Computed values

Cd2InO (Cmcm, no. 63) | MACE-MPA-0 (machine-learned potential) | lowest zone-center optical phonon frequency (negative if imaginary) 10.56 1/cm
In3BN4 (Pm, no. 6) | mBJ | calculated minimum direct band gap 0.964 eV
Cr5VC4 (P-3m1, no. 164) | LAK | electronic DOS in a window of about ±0.2 eV centered on the Fermi energy 0.793 states/eV per atom
molybdenum diselenide, ultrathin sheet | DFT (PBEsol) | average nearest-neighbor distance 2.514 angstrom | z_max − z_min of the atomic positions 3.327 angstrom | lattice parameter a 3.265 angstrom | mean distance d_avg of the 3 nearest atoms from the Se site 2.514 angstrom
In2GaP3 (P3m1, no. 156) | DFT (PBEsol) | atomic volume 23.6 Å3/atom
Nb3Co3SnGeSi2 (Pm, no. 6), uniaxial strain ε = +2% along [100] | DFT (PBEsol) | atomic volume 15.3 Å3/atom
cobalt (Fm-3m, no. 225), moments aligned ferromagnetically | DFT-LDA | magnetic moment per atom 1.56 μB per atom [experimental value: Co (fcc, Fm-3m): saturation moment per atom = 1.7 μB (approximate value)]
Ga4As3 (R-3m, no. 166) | DFT (PBEsol) | enthalpy of formation -0.06 eV per atom
TiAlI6 (R3, no. 146) | LDA+U | magnetic moment per atom 0.12 μB per atom
KScSn2O6 (P4/mmm) | DFT (PBE) | hole conductivity effective mass (directional harmonic mean) 1.512 m_0
TiBiFe2O6 (R3, no. 146) | DFT (PBEsol) | atomic volume 11.3 Å3/atom
InGaSeTe (P-6m2) | PBE+D3(BJ) (remark: doubtful) | Hill shear modulus 14.88 GPa | Young's modulus E in the Hill approximation 37.83 GPa | second-order elastic constant C11 64.88 GPa | second-order elastic constant C12 19.64 GPa | second-order elastic constant C13 12.52 GPa | second-order elastic constant C33 38.95 GPa
Tl6NI3 (Fm-3m, no. 225) | optB88-vdW (remark: doubtful: it includes the strain energy of another functional's geometry) | enthalpy of formation -0.09 eV per atom
ordered Ga0.5Al1.5O3 (R3, no. 146), +4.5% shear deformation between [11-20] and [1-100] | HSE06@PBE | calculated bandgap energy 6.55 eV [experimental value: Ga0.5Al1.5O3 (alloy, R-3c): band gap = 7.88 eV (film, XPS energy-loss onset)]
MnFe2Si (R-3m, no. 166), ε_biax = -0.75% in the (11-20) plane | DFT (PBE) (remark: doubtful) | atomic volume 10.8 Å3/atom [experimental value: unstrained MnFe2Si (Fm-3m): volume = 10.92 Å³/atom (diffraction)]
ordered Ga0.75Al0.25Sb (Cm, no. 8), Cm ordered phase, 46% dissimilar pairs | DFT (PBEsol) | relative energy taking the Cm atomic ordering with 42% unlike-species pairs as zero 0.207 meV/atom